DFT results

Experimentally, unstrained NbAs (NbAs type, I41md) has a = 3.452, c = 11.68 Å. Experimentally, unstrained NbAs (tetragonal, I41md) has a density of 7.93 g/cm³. GGA-PBEsol predicts that the niobium arsenide NbAs (I41md) (+1.2% uniaxial strain along [001]) has a lattice parameter a of 3.427 Å, a cell length c of 11.73 Å, a mass density of 8.091 g/cc, an average nearest-neighbor distance of 2.608 Å, a d_min(As–first shell) of 2.608 Å and a longest As bond length in the first coordination shell of 2.609 Å.
GGA-PBE gives In3Ga3P5As (P3m1) a lattice parameter a of 4.077 Å, a cell length c of 20.08 Å, a mass density of 4.500 g/cc, an average nearest-neighbor distance of 2.461 Å, a d_min(In–first shell) of 2.532 Å and a longest In bond length in the first coordination shell of 2.648 Å.
GGA-PBE predicts that the tungsten molybdenum oxide W2MoO9 (Cmmm) (-2% uniaxial strain along [100]) has a lattice parameter a of 7.310 Å, a lattice constant b of 12.95 Å, a cell length c of 3.833 Å, a mass density of 5.562 g/cc, an average nearest-neighbor distance of 1.905 Å and a d_min(Mo–first shell) of 1.908 Å.
Experimentally, Ni2In (β, Ni2In type, P63/mmc) at ambient pressure has a = 4.179, c = 5.131 Å. GGA-PBE predicts that hexagonal Ni2In (P63/mmc) (at 6 GPa) has a lattice parameter a of 4.258 Å, a cell length c of 5.170 Å, a mass density of 9.500 g/cc and an average nearest-neighbor distance of 2.501 Å.
Measurements on InTe (I4/mcm) at ambient pressure find a density of 6.29 g/cm³ (298 K). Measurements on InTe (NaCl type, Fm-3m) find a = 6.16 Å (made at high pressure and temperature). GGA-PBE gives rock salt InTe (at 6 GPa) a lattice parameter a of 6.055 Å, a mass density of 7.255 g/cc, an average nearest-neighbor distance of 3.027 Å, a d_min(Te–first shell) of 3.027 Å, a longest Te bond length in the first coordination shell of 3.027 Å and a dilatation ΔV/V of -10.68 %.
GGA-PBEsol predicts that CsKH2F4 (I422) (+2.4% biaxial strain in the (001) plane) has a lattice parameter a of 6.067 Å, a cell length c of 7.204 Å, a mass density of 3.131 g/cc, an average nearest-neighbor distance of 1.606 Å, a d_min(Cs–first shell) of 2.972 Å and a longest Cs bond length in the first coordination shell of 2.972 Å.
GGA-PBE predicts that kesterite-type Cu2MgSnS4 has a lattice parameter a of 5.509 Å, a cell length c of 11.15 Å, a mass density of 3.909 g/cc, an average nearest-neighbor distance of 2.361 Å, a d_min(Mg–first shell) of 2.462 Å and a longest Mg bond length in the first coordination shell of 2.462 Å.
Experiment gives unstrained SrCu2O2 (I41/amd) a = 5.48, c = 9.82 Å and a density of 5.54 g/cm³ (single crystal, X-ray density, X-ray diffraction). GGA-PBE gives the strontium copper oxide SrCu2O2 (I41/amd) (-1.6% biaxial strain in the (001) plane) a lattice parameter a of 5.463 Å, a cell length c of 9.977 Å, a mass density of 5.504 g/cc, an average nearest-neighbor distance of 1.983 Å, a d_min(Cu–first shell) of 1.859 Å and a longest Cu bond length in the first coordination shell of 1.859 Å.
Measurements on Cs3Sb (phase not stated) at ambient pressure find a density of 4.54 g/cm³ (X-ray density). LDA gives the cesium antimonide Cs3Sb (Fm-3m) (at 2 GPa) a lattice parameter a of 8.515 Å, a mass density of 5.601 g/cc and an average nearest-neighbor distance of 3.687 Å.
GGA-PBEsol gives GdNiO3 (Pm-3m) (at 3 GPa) a lattice parameter a of 3.696 Å, a mass density of 8.677 g/cc, an average nearest-neighbor distance of 2.001 Å and a mean distance between the gadolinium site and the 12 closest atoms of 2.614 Å.
PBE+D3(BJ) gives Sn2CO2 (I-4m2) a lattice parameter a of 3.498 Å, a cell length c of 11.84 Å, a mass density of 6.454 g/cc and an average nearest-neighbor distance of 2.042 Å.
GGA-PBEsol gives a sheet of GeSe a lattice parameter a of 3.945 Å, a lattice constant b of 4.063 Å, an average nearest-neighbor distance of 2.503 Å and a vertical height h between the lowest and highest atoms of 2.642 Å.